Formula  Symmetry  System  Method  Remark  Result  measured
Pt2PdAl  No. 69  -  PBEsol+DMFT  -  largest lasting moment of a d shell in the paramagnet 0.036 μB; largest instantaneous moment of a d shell 0.757 μB; mass enhancement of the quasiparticles 1.020  -
HfRh4Zn2Si  No. 123  -  r2SCAN  -  density 11.17 g/cm³; mean distance to the nearest neighbour 2.589 Å; lattice constant a 4.190 Å; lattice constant c 6.340 Å; mean distance from the Si site to its 8 nearest neighbours 2.548 Å  -
RhPt  P4/nmm  -  HSE06  -  theoretical band gap 0.00 eV  -
Sc4PTe4  No. 12  -  PBEsol  -  lowest optical phonon at the zone centre (negative if imaginary) 67.40 cm⁻¹  -
Au3GaBi2  No. 139  fixed Au3SnBi2 cell  r2SCAN  doubtful  density of states within about 0.2 eV of the Fermi level 0.439 states/eV per atom  -
FeCo4Pd  No. 10  -  N12  -  volume 11.4 Å³ per atom  -
La3Cd2  I4/mmm  -  HSE06  -  bulk modulus 36 GPa  -
ordered InP0.4As0.6  No. 8  under 1.5 GPa pressure  r2SCAN0  -  theoretical smallest direct gap 1.804 eV  InP0.4As0.6 (alloy, F-43m): band gap = 0.79 eV (film, 77 K, photoluminescence)
Li3VO4  C2/m  -  WC  -  volume 8.3 Å³ per atom  Li3VO4 (Pmn21): volume = 10.65 Å³/atom (diffraction)
In3GaAl2Sb6  No. 115  -  r2SCAN  -  formation energy -0.24 eV per atom  -
iron dinitride (FeN2)  No. 58  fixed RuN2 cell  r2SCAN  doubtful; without LO-TO splitting  highest zone-center phonon frequency 1306 cm⁻¹  -
SrMg6In2  No. 123  -  vdW-DF3-opt2  -  density of states within about 0.2 eV of the Fermi level 0.421 states/eV per atom  -
Ru3ZnAl4  No. 47  -  r2SCAN  -  formation energy -0.63 eV per atom  -
Nb6ReAl  No. 200  -  PBEsol+DMFT  -  largest lasting moment of a d shell in the paramagnet 0.053 μB; largest instantaneous moment of a d shell 1.732 μB; mass enhancement of the quasiparticles 1.087  -
Y2CN2O2  No. 164  -1.5% (0001) biaxial strain  r2SCAN  -  lowest optical phonon at the zone centre (negative if imaginary) 118.8 cm⁻¹; mean lattice thermal conductivity at 300 K 11.46 W/(m K); lattice thermal conductivity across the c axis at 300 K 13.26 W/(m K); lattice thermal conductivity along the c axis at 300 K 7.869 W/(m K); mean lattice thermal conductivity at 300 K with a single isotope of each element 11.46 W/(m K)  -
HfZr2TaN4  No. 156  -  RPA@r2SCAN  -  formation energy -1.61 eV per atom  -